At the GAM level, B5As2Sb3 [#44] shows an average volume per atom of 16.2 Å³/atom.

According to hybrid DFT (HSE06), ordered Hf2In0.5Ga0.5N [#187] has an average volume per atom of 16.1 Å³/atom.

According to PET-MAD-S 1.6 (machine-learned potential), TiNbSb [I4/mmm] has an average volume per atom of 19.4 Å³/atom.

According to DFT (PBEsol), ordered SnS0.5Te0.5 [#166] has an average volume per atom of 27.1 Å³/atom.

At the hybrid DFT (HSE06) level, HgHf2Ti [P4/mmm] shows an average volume per atom of 20.5 Å³/atom.

According to DFT-LDA, CuPt-ordered In0.5Al0.5P (at 1 GPa) has an average volume per atom of 22.2 Å³/atom.

According to r²SCAN+rVV10, NbBSe [#166] has an average volume per atom of 15.1 Å³/atom.

At the DFT (PBEsol) level, Ga2O3 [#160] (-0.5% biaxial strain in the (0001) plane) shows an average volume per atom of 10.2 Å³/atom. When unstrained Ga2O3 (C2/m) is measured, the volume is 10.44 Å³/atom (273 K, diffraction).

At the PET-OMAD-S (machine-learned potential) level, GaAlNAs [Pmn21] shows an average volume per atom of 15.5 Å³/atom.

At the DFT-LDA level, AlCu2Ta [#99] shows an average volume per atom of 13.3 Å³/atom.

At the PET-OMAD-S (machine-learned potential) level, NbTaSi2C4 [P3m1] shows an average volume per atom of 12.2 Å³/atom.

According to PET-MAD-S 1.6 (machine-learned potential), InZnAu2Mg [#156] has an average volume per atom of 19.6 Å³/atom.

At the GFN1-xTB (tight binding) level, AlGaInBP4 [#82] shows an average volume per atom of 20.0 Å³/atom.

According to DFT (PBEsol), HgCuNaSiSSe3 [#1] has an average volume per atom of 23.6 Å³/atom.

At the PET-OMAD-S (machine-learned potential) level, AgCu3 [#139] shows an average volume per atom of 12.7 Å³/atom.

According to hybrid DFT (HSE06), Sr2OIBr [#46] has an average volume per atom of 30.7 Å³/atom.

According to HSE06+D3(BJ), ordered In0.5Ga0.5S0.75Se0.25 [#160] has an average volume per atom of 23.8 Å³/atom.

According to DFT (PBEsol), LaTe2 [#12] (-0.75% uniaxial strain along [100]) has an average volume per atom of 35.6 Å³/atom. Experimentally, unstrained LaTe2 (P4/nmm) has a volume of 31.74 Å³/atom (diffraction).

At the DFT (PBEsol) level, PdPt2Cr [#123] shows an average volume per atom of 14.3 Å³/atom.

According to DFT (PBEsol), ordered Sc2Si1.5Ge0.5O7 [#6] has an average volume per atom of 11.3 Å³/atom.

According to MACE-MPA-0 (machine-learned potential), TaLa2KS4O2 [#2] has an average volume per atom of 23.2 Å³/atom.

According to vdW-DF3-opt2, AuLiS [#63] has an average volume per atom of 19.5 Å³/atom. Experiment gives AuLiS (Fddd) a volume of 18.69 Å³/atom (153 K, diffraction).

According to DFT (r2SCAN), LuYGe2O7 [#5] has an average volume per atom of 13.8 Å³/atom.

At the DFT (r2SCAN) level, PdSrO3 [#186] shows an average volume per atom of 13.9 Å³/atom.

At the hybrid DFT (HSE06) level, V3TaCN3 [#99] shows an average volume per atom of 9.2 Å³/atom.

At the hybrid DFT (HSE06) level, Ga2Au2MgSr [#164] shows an average volume per atom of 21.7 Å³/atom.

According to SevenNet-l3i5 (machine-learned potential), TiNbZrN3 [#164] has an average volume per atom of 10.9 Å³/atom.

According to DFT (r2SCAN), GaIn5P4Sb2 [#21] (+1% uniaxial strain along [010]) has an average volume per atom of 27.7 Å³/atom.

According to hybrid DFT (HSE06), Co4Ca2Si2GeSb [#38] has an average volume per atom of 16.0 Å³/atom.

At the PET-OMat-S (machine-learned potential) level, KAuSe [Cmcm] shows an average volume per atom of 32.6 Å³/atom. Experimentally, KAuSe (Cmcm) has a volume of 29.27 Å³/atom (diffraction).

According to DFT (r2SCAN), ordered Sn0.5Si0.5O2 [#82] (at 2.5 GPa) has an average volume per atom of 15.9 Å³/atom.

At the DFT-LDA level, AlNbO4 [P2/c] shows an average volume per atom of 9.7 Å³/atom.